Simulation summary

crystal; space group; case; measured; method; remark; volume [Å³ per atom]
In5GaP4Sb2; Cm; -; -; DFT-r2SCAN; -; 28
MgTlO₆I; P312; -; -; SevenNet-0 (machine-learned potential); -; 13
Li₃TaO₄; Pmn2₁; -; Li3TaO4 (C2/c): volume 9.43 Å³/atom (293 K, diffraction); DFT-PBEsol; -; 11
In₂Ga₂GeO₈; C2/m; (001) in-plane biaxial strain of -3%; -; DFT-PBEsol; -; 12
YGaI₂Cl₂; P1̄; (001) in-plane biaxial strain of -2%; -; r2SCAN+rVV10; -; 34
Cu3TeS3F; R3m; -; -; DFT-PBEsol; -; 18
Nb₂VW₃; P4/mmm; -; -; DFT-r2SCAN; -; 16
ordered In₀.₅Al₀.₅Te; I4̄2d; -; -; DFT-PBEsol; -; 32
NbO₂; Pbca; -; NbO2 (I41/a): volume 11.72 Å³/atom (diffraction); vdW-DF3-opt2; -; 11
Ta₂Mo₅; R3̄m; -; -; EAM (force field); -; 16
NaSrSb; P63/mmc; -0.5% uniaxial strain along [1-100]; -; rSCAN; -; 32
Pd₄Ag₂ZnGa; P4/mmm; -; -; optB86b-vdW; -; 15
Hg₄Zn₂S₃Te₃; P3m1; P = 4.5 GPa; -; SOGGA; -; 25
FeAg₃; Pm3̄m; -; -; TM; not the ground state; 16
CaAt₂; P3̄m1; -; -; r2SCAN+D3(BJ); -; 44
cubic MoC; -; -; -; vdW-DF-cx; -; 10